- cassiterite (stannic oxide): DFT (LDA) volume 12.2 Å³ per atom [experiment: volume 11.92 Å³/atom (diffraction)]
- Al [Im-3m]: PET-OMat-S (machine-learned potential) volume 17.1 Å³ per atom [experiment: Al (Fm-3m): volume 16.60 Å³/atom (diffraction)]